Computed values

In experiments on unstrained Ta2O5 (Pmmm), the volume is 12.73 Å³/atom (diffraction). At the DFT-LDA level, orthorhombic Ta₂O₅ in No. 65 (uniaxial strain ∥ [010]: +2%) shows a volume per atom of 13.5 Å^3/atom.
In experiments on unstrained GeO2 (P42/mnm), the volume is 9.26 Å³/atom (diffraction). According to DFT (PBEsol), rutile GeO₂ in No. 136 (uniaxial strain ∥ [001]: +1.5%) has a volume per atom of 9.5 Å^3/atom.
According to PET-MAD-S 1.6 (machine-learned potential), orthorhombic RbRu₂Ge₂ in No. 70 (under biaxial strain of -2% in the (100) plane) has a volume per atom of 21.4 Å^3/atom.
At the MACE-MPA-0 (machine-learned potential) level, monoclinic In₂GaAlO₆ in No. 8 (uniaxial strain ∥ [010]: +2.25%) shows a volume per atom of 12.4 Å^3/atom.
At the r2SCAN meta-GGA level, B13C2 in R-3m shows a volume per atom of 7.4 Å^3/atom.
At the PBEsol+D3(BJ) level, trigonal In₃NP₂ in No. 156 shows a volume per atom of 21.8 Å^3/atom.
In experiments on NbRu2Al (Fm-3m), the volume is 14.43 Å³/atom (diffraction). According to PET-OMat-S (machine-learned potential), NbRu2Al in Fm-3m has a volume per atom of 14.9 Å^3/atom.
At the SevenNet-0 (machine-learned potential) level, tetragonal LuTiAl₂O₆ in No. 123 shows a volume per atom of 9.6 Å^3/atom.
According to DFT (PBEsol), LuGe2TaO6 in P4/mmm has a volume per atom of 13.6 Å^3/atom.
According to DFT (PBEsol), cubic CsMoO₃ in No. 221 has a volume per atom of 13.1 Å^3/atom.
According to PBE+D3(BJ), orthorhombic VW₂NbS₈ in No. 25 (under biaxial strain of -0.8% in the (010) plane) has a volume per atom of 17.3 Å^3/atom.
According to PET-OMAD-S (machine-learned potential), hexagonal PtNiSi in No. 194 (under 10 GPa pressure) has a volume per atom of 11.9 Å^3/atom.
At the PBE+D3(BJ) level, CuGaI3Br in Cm shows a volume per atom of 29.5 Å^3/atom.
At the DFT (PBE) level, rhombohedral InGa₂AlO₆ in No. 146 (ordered R3 structure with 46% unlike-atom pairs) shows a volume per atom of 10.5 Å^3/atom.
According to DFT-LDA, zinc-blende MgSe in F-43m has a volume per atom of 25.3 Å^3/atom.
At the MACE-MPA-0 (machine-learned potential) level, In4AlP3As2 in R3m (-2.4% biaxial strain in the (0001) plane) shows a volume per atom of 25.7 Å^3/atom.